| Compound | Space group | System | Theory | Remark | Volume per atom [Å³ per atom] | observed |
|---|---|---|---|---|---|---|
| MgBePbSiAs4 | C2 | - | GGA-PBEsol | - | 23.3 | - |
| C6H4N2Se | P2_1/c, #14 | at 6 GPa | rVV10 | - | 9.6 | C6H4N2Se (P21/c) at ambient pressure: volume = 12.63 Å³/atom (291 K, diffraction) |
| Ga6AlBN4As4 | P1, #1 | - | vdW-DF2 | doubtful: this method may have relaxed the cell to another structure than the given one | 17.8 | - |
| Hg6Cu | R-3m | - | PET-MAD-S 1.6 (machine-learned potential) | - | 23.1 | - |